Simulation summary

We ran AM05 on the (010) surface of NbMo (Cmmm) (13.8 Å thick film) and found that its DOS within ~0.2 eV of E<sub>F</sub> is 0.817 states/eV per atom.
When a (110)-oriented film of cesium chloride (CsCl) (approximately 8 Å thick, with Tl on the outermost Cs sites) is calculated with DFT (r2SCAN), the E<sub>vac</sub> − E<sub>VBM</sub> is 6.33 eV.
When a neutral In vacancy in wurtzite InP (P63mc) (36-atom cell) is calculated with revPBE (remark: doubtful: the moment doesn't fit the electron count, so bands are partly filled on this k-mesh), the net spin magnetic moment per cell is 1.5 μ_B and the maximum atom-resolved spin moment is 0.494 μ_B.
When the (11-20) surface of B<sub>2</sub>NP (R3m) (5.8 Å thick film) is calculated with HSEsol, the conduction band minimum below the vacuum level is 3.93 eV.
When Lu<sub>2</sub>CdS<sub>4</sub> (I4<sub>1</sub>/amd) is calculated with DFT-PBEsol, the a is 7.745 Å and the unit-cell edge length c is 10.95 Å.
When TiTe2 (Fd-3m) is calculated with PET-OMat-S (machine-learned potential), the cell volume per atom is 27.7 Å^3/atom. Measurements on TiTe2 (P-3m1) find a volume of 26.76 Å³/atom (diffraction).
We ran DFT (r2SCAN) on the (11-20) surface of Ga<sub>2</sub>AlBAs<sub>4</sub> (P3m1) (5.8 Å thick film) (remark: doubtful: it includes the strain energy of another functional's geometry) and found that its surface energy γ is 0.60 J m⁻².
We ran DFT-PBEsol on a (11-20)-oriented film of lutetium diboride (LuB<sub>2</sub>) (approximately 10 Å thick, with Y on the outermost Lu sites) and found that its DOS within ~0.2 eV of E<sub>F</sub> is 0.445 states/eV per atom.